ScAuCa2O4 [P4/mmm] by MACE-MPA-0 (machine-learned potential) -> modulus of rigidity (Hill average) 32.55 GPa, Hill-averaged Young's modulus 88.38 GPa, single-crystal elastic constant C11 233.9 GPa, single-crystal elastic constant C12 167.4 GPa, single-crystal elastic constant C13 16.41 GPa, single-crystal elastic constant C33 149.6 GPa
Th2Zn [I4/mcm] by PET-OMat-S (machine-learned potential) -> modulus of rigidity (Hill average) 25.36 GPa, Hill-averaged Young's modulus 67.57 GPa, single-crystal elastic constant C11 105.6 GPa, single-crystal elastic constant C12 57.51 GPa, single-crystal elastic constant C13 45.59 GPa, single-crystal elastic constant C33 98.01 GPa
CoMgO2 [P3m1] by rigid-ion Morse (force field) (remark: not the ground state) -> modulus of rigidity (Hill average) 31.41 GPa, Hill-averaged Young's modulus 86.52 GPa, single-crystal elastic constant C11 170.6 GPa, single-crystal elastic constant C12 111.3 GPa, single-crystal elastic constant C13 98.68 GPa, single-crystal elastic constant C33 124.0 GPa
SnS2O6 [Pa-3] by SevenNet-l3i5 (machine-learned potential) -> modulus of rigidity (Hill average) 23.30 GPa, Hill-averaged Young's modulus 59.19 GPa, single-crystal elastic constant C11 59.93 GPa, single-crystal elastic constant C12 34.46 GPa, single-crystal elastic constant C44 34.88 GPa, polycrystalline Poisson's ratio ν (Hill average) 0.270
Al7Cu4Ir [Pmmm] by MACE-MPA-0 (machine-learned potential) -> modulus of rigidity (Hill average) 51.75 GPa, Hill-averaged Young's modulus 134.3 GPa
AlN [P-6m2] by DFT (LDA) -> modulus of rigidity (Hill average) 48.29 GPa, Hill-averaged Young's modulus 127.5 GPa, single-crystal elastic constant C11 408.3 GPa, single-crystal elastic constant C12 323.5 GPa, single-crystal elastic constant C13 42.69 GPa [measured: AlN (P63mc): shear modulus = 127 GPa (ceramic); AlN (hexagonal, P63mc): Young's modulus = 310 GPa]
Cd7S4Se3 [R3m] by PET-MAD-S 1.6+D3(BJ) (machine-learned potential) -> modulus of rigidity (Hill average) 14.79 GPa, Hill-averaged Young's modulus 40.84 GPa, single-crystal elastic constant C11 79.17 GPa, single-crystal elastic constant C12 50.26 GPa, single-crystal elastic constant C13 42.53 GPa, single-crystal elastic constant C33 86.33 GPa
BaMn2SbBi [P3m1] by MACE-MPA-0 (machine-learned potential) -> modulus of rigidity (Hill average) 12.50 GPa, Hill-averaged Young's modulus 33.21 GPa, single-crystal elastic constant C11 47.87 GPa, single-crystal elastic constant C12 15.16 GPa, single-crystal elastic constant C13 26.40 GPa, single-crystal elastic constant C33 71.22 GPa
chalcopyrite cadmium tin arsenide by DFT (LDA) (remark: doubtful) -> modulus of rigidity (Hill average) 26.54 GPa, Hill-averaged Young's modulus 69.21 GPa, single-crystal elastic constant C11 83.02 GPa, single-crystal elastic constant C12 47.47 GPa, single-crystal elastic constant C13 47.00 GPa, single-crystal elastic constant C33 80.57 GPa [measured: Young's modulus = 75 GPa]
PbTiBa2O6 [Amm2] by DFT-PBEsol -> modulus of rigidity (Hill average) 65.59 GPa, Hill-averaged Young's modulus 164.5 GPa, polycrystalline Poisson's ratio ν (Hill average) 0.254, speed of sound (longitudinal, polycrystalline) 5.249 km/s, polycrystalline shear wave velocity 3.014 km/s
Cu3Au-type AuAg3 by PET-OMAD-S (machine-learned potential) -> modulus of rigidity (Hill average) 41.59 GPa, Hill-averaged Young's modulus 112.1 GPa, single-crystal elastic constant C11 161.5 GPa, single-crystal elastic constant C12 103.4 GPa, single-crystal elastic constant C44 52.93 GPa, polycrystalline Poisson's ratio ν (Hill average) 0.348
trigonal Te [P3121] by DFT (LDA) (remark: doubtful) -> modulus of rigidity (Hill average) 26.35 GPa, Hill-averaged Young's modulus 65.25 GPa, polycrystalline Poisson's ratio ν (Hill average) 0.238 [measured: shear modulus = 16.7 GPa (A8), Young's modulus = 41 GPa, Poisson's ratio = 0.33 (hexagonal)]
wurtzite mercury selenide by Stillinger-Weber (force field) -> modulus of rigidity (Hill average) 18.83 GPa, Hill-averaged Young's modulus 50.37 GPa, single-crystal elastic constant C11 78.13 GPa, single-crystal elastic constant C12 40.25 GPa, single-crystal elastic constant C13 36.43 GPa, single-crystal elastic constant C33 81.94 GPa [measured: HgSe (F-43m): shear modulus = 14.8 GPa (isotropic average of measured elastic constants)]
GaScMg3O6 [R3m] by SevenNet-l3i5 (machine-learned potential) -> modulus of rigidity (Hill average) 57.16 GPa, Hill-averaged Young's modulus 150.4 GPa, single-crystal elastic constant C11 218.2 GPa, single-crystal elastic constant C12 114.0 GPa, single-crystal elastic constant C13 86.33 GPa, single-crystal elastic constant C33 218.4 GPa
TiSiC2 [P63mc] by PET-OMat-S (machine-learned potential) -> modulus of rigidity (Hill average) 75.07 GPa, Hill-averaged Young's modulus 196.8 GPa, single-crystal elastic constant C11 317.4 GPa, single-crystal elastic constant C12 109.2 GPa, single-crystal elastic constant C13 90.06 GPa, single-crystal elastic constant C33 344.0 GPa
VFePd3Ni3 [P-4m2] by SevenNet-l3i5 (machine-learned potential) -> modulus of rigidity (Hill average) 61.23 GPa, Hill-averaged Young's modulus 162.8 GPa, single-crystal elastic constant C11 216.2 GPa, single-crystal elastic constant C12 129.0 GPa, single-crystal elastic constant C13 129.7 GPa, single-crystal elastic constant C33 221.7 GPa
ordered Ga0.5Al0.5Bi [P3m1], in the unit cell of GaAlSb2 by DFT-r2SCAN -> modulus of rigidity (Hill average) 25.46 GPa, Hill-averaged Young's modulus 67.74 GPa, single-crystal elastic constant C11 104.2 GPa, single-crystal elastic constant C12 54.09 GPa, single-crystal elastic constant C13 39.26 GPa, single-crystal elastic constant C33 125.9 GPa
Pb3GeSn2 [Cm] by MACE-MPA-0 (machine-learned potential) -> modulus of rigidity (Hill average) 8.30 GPa, Hill-averaged Young's modulus 22.85 GPa, polycrystalline Poisson's ratio ν (Hill average) 0.377, speed of sound (longitudinal, polycrystalline) 2.448 km/s, polycrystalline shear wave velocity 1.087 km/s, Debye temperature from elastic constants 109.9 K
ZnPbSe2 [R-3m] by PET-MAD-S 1.6 (machine-learned potential) -> modulus of rigidity (Hill average) 20.98 GPa, Hill-averaged Young's modulus 56.60 GPa, single-crystal elastic constant C11 86.33 GPa, single-crystal elastic constant C12 53.91 GPa, single-crystal elastic constant C13 43.50 GPa, single-crystal elastic constant C33 107.3 GPa
TaHfO4 [Cmmm] by MACE-MPA-0 (machine-learned potential) -> modulus of rigidity (Hill average) 63.85 GPa, Hill-averaged Young's modulus 174.8 GPa, relative energy vs. the R-3m polymorph -86.02 meV/atom, polycrystalline Poisson's ratio ν (Hill average) 0.369, speed of sound (longitudinal, polycrystalline) 5.699 km/s, polycrystalline shear wave velocity 2.595 km/s
Al3YN4 [Pm-3m] by DFT (LDA) -> modulus of rigidity (Hill average) 173.8 GPa, Hill-averaged Young's modulus 414.2 GPa, single-crystal elastic constant C11 408.0 GPa, single-crystal elastic constant C12 131.2 GPa, single-crystal elastic constant C44 202.5 GPa
nickel oxide [Fm-3m] by SevenNet-l3i5 (machine-learned potential) (remark: not the ground state) -> modulus of rigidity (Hill average) 82.88 GPa, Hill-averaged Young's modulus 212.7 GPa, single-crystal elastic constant C11 302.0 GPa, single-crystal elastic constant C12 93.96 GPa, single-crystal elastic constant C44 71.16 GPa, polycrystalline Poisson's ratio ν (Hill average) 0.283 [measured: shear modulus = 90.8 GPa (at 298 K, from the elastic constants), Young's modulus = 231.9 GPa (single crystal, 298 K), C11 = 271 GPa (298 K, ultrasonic), C12 = 125 GPa, C44 = 105 GPa (298 K, ultrasonic), Poisson's ratio = 0.28 (single crystal, 298 K)]
ScCsPBr [R3m] by MACE-MPA-0 (machine-learned potential) -> modulus of rigidity (Hill average) 15.26 GPa, Hill-averaged Young's modulus 39.46 GPa, single-crystal elastic constant C11 52.90 GPa, single-crystal elastic constant C12 28.48 GPa, single-crystal elastic constant C13 14.99 GPa, single-crystal elastic constant C33 63.18 GPa
Cd4SSe2Te [P3m1] by Stillinger-Weber (force field) -> modulus of rigidity (Hill average) 28.40 GPa, Hill-averaged Young's modulus 71.83 GPa, single-crystal elastic constant C11 87.92 GPa, single-crystal elastic constant C12 32.33 GPa, single-crystal elastic constant C13 30.01 GPa, single-crystal elastic constant C33 97.88 GPa
hexagonal zinc telluride [P63mc] by DFT-PBEsol -> modulus of rigidity (Hill average) 23.71 GPa, Hill-averaged Young's modulus 61.48 GPa, single-crystal elastic constant C11 84.57 GPa, single-crystal elastic constant C12 37.62 GPa, single-crystal elastic constant C13 27.32 GPa [measured: ZnTe (F-43m): shear modulus = 23.4 GPa, Young's modulus = 60 GPa (polycrystal, 298 K)]
CSi9 [R3m] by MACE-MPA-0 (machine-learned potential) -> modulus of rigidity (Hill average) 45.03 GPa, Hill-averaged Young's modulus 115.4 GPa, single-crystal elastic constant C11 149.5 GPa, single-crystal elastic constant C12 54.64 GPa, single-crystal elastic constant C13 50.55 GPa, single-crystal elastic constant C33 183.2 GPa
ordered Ga0.5Al0.5Sb [P3m1] by MACE-MPA-0+D3(BJ) (machine-learned potential) -> modulus of rigidity (Hill average) 25.93 GPa, Hill-averaged Young's modulus 67.63 GPa, single-crystal elastic constant C11 93.95 GPa, single-crystal elastic constant C12 45.13 GPa, single-crystal elastic constant C13 32.63 GPa, single-crystal elastic constant C33 109.7 GPa
RuNi3Si8 [Cmmm] by PET-OMat-S (machine-learned potential) -> modulus of rigidity (Hill average) 38.83 GPa, Hill-averaged Young's modulus 107.7 GPa
LiInO [P4/mmm] by MACE-MPA-0 (machine-learned potential) -> modulus of rigidity (Hill average) 31.23 GPa, Hill-averaged Young's modulus 81.81 GPa, maximum zone-centre phonon frequency ω_max of the modelled cell 362.2 cm^-1, polycrystalline Poisson's ratio ν (Hill average) 0.310, speed of sound (longitudinal, polycrystalline) 4.494 km/s, polycrystalline shear wave velocity 2.359 km/s
rock-salt indium nitride by DFT-PBE -> modulus of rigidity (Hill average) 94.01 GPa, Hill-averaged Young's modulus 234.9 GPa, single-crystal elastic constant C11 248.4 GPa, single-crystal elastic constant C12 109.8 GPa, single-crystal elastic constant C44 115.3 GPa, polycrystalline Poisson's ratio ν (Hill average) 0.249
Au2MnLa [P4/mmm] by PET-OMat-S (machine-learned potential) -> modulus of rigidity (Hill average) 21.66 GPa, Hill-averaged Young's modulus 59.43 GPa, single-crystal elastic constant C11 81.44 GPa, single-crystal elastic constant C12 65.88 GPa, single-crystal elastic constant C13 73.41 GPa, single-crystal elastic constant C33 141.7 GPa
Lu2SbBi [R-3m] by PET-OMat-S (machine-learned potential) -> modulus of rigidity (Hill average) 29.40 GPa, Hill-averaged Young's modulus 74.96 GPa, single-crystal elastic constant C11 92.44 GPa, single-crystal elastic constant C12 30.88 GPa, single-crystal elastic constant C13 42.89 GPa, single-crystal elastic constant C33 80.96 GPa